Crystal	Symmetry	System	Method	Remark	Calculated bandgap of the PV cell absorber [eV]	experiment
ScRhTe	F-43m	-	HSE06, with r2SCAN's spin-orbit correction	-	0.99	-
InAlSeS2	Cmc21	-	HSE06, with r2SCAN's spin-orbit correction	-	2.65	-
In1 S3 Sc1	Cmc21	-	HSE06, with r2SCAN's spin-orbit correction	-	2.61	-
Al1 Ga1 Sb2	R3m	-	HSE06, with r2SCAN's spin-orbit correction	-	0.84	-
Cd1 Mg1 Te2	P-4m2	light: lamp, lifetime: 1, gap: G0W0, bands: semilocal	G₀W₀@r2SCAN, with r2SCAN's spin-orbit correction	-	2.53	-
Ag2ZnSnTe4	I-4	light: sun, lifetime: 1, gap: HSE06, bands: hse06	HSE06, with r2SCAN's spin-orbit correction	-	0.72	-
Al1 Cu1 Ge1 Te4	I-4	-	HSE06, with r2SCAN's spin-orbit correction	-	0.58	-
chalcopyrite MgSiAs2	-	-	HSE06, with r2SCAN's spin-orbit correction	-	1.77	band gap = 1.83 eV
Ho2S3	Pnma	light: sun, lifetime: 1, gap: HSE06, bands: semilocal, shift: 0.33	HSE06, with a shift set by hand	with an input set by hand; 4f levels left out	1.50	Ho2S3 (monoclinic, P21/m): band gap = 2.58 eV
Bi3 In1 Se6	R3m	-	HSE06, with r2SCAN's spin-orbit correction	-	0.37	Bi1.5In0.5Se3 (alloy, R-3m): band gap = 0.6 eV (film, optical)
Ge4 S1 Se3	P-1	-	HSE06, with r2SCAN's spin-orbit correction	-	1.44	GeS0.25Se0.75 (alloy, Pnma): band gap = 1.27 eV (nanostructure, diffuse reflectance)
Bi2HgO5	Pbca	-	HSE06, with r2SCAN's spin-orbit correction	-	1.27	-
Hg1 Mg1 O2	R-3m	-	HSE06, with r2SCAN's spin-orbit correction	-	3.08	-
CaSb2Te4	R-3m	-	HSE06, with r2SCAN's spin-orbit correction	-	0.53	-
Hg2 P4 Si1 Sn1	I-4	-	HSE06, with r2SCAN's spin-orbit correction	-	1.17	-
Ruddlesden–Popper Sr3Ti2O7	I4/mmm	-	HSE06, with r2SCAN's spin-orbit correction	-	3.45	band gap = 3.14 eV (powder, UV-visible diffuse reflectance)
Bi2InSe4I	C2/m	-	HSE06, with r2SCAN's spin-orbit correction	-	1.34	-
Ga4 Ge1 S4	Pa-3	-	HSE06, with r2SCAN's spin-orbit correction	-	2.83	-
Al1 As1 Cd1 Se1	Pmn21	light: lamp, lifetime: 1, gap: HSE06, bands: semilocal	HSE06, with r2SCAN's spin-orbit correction	-	1.90	-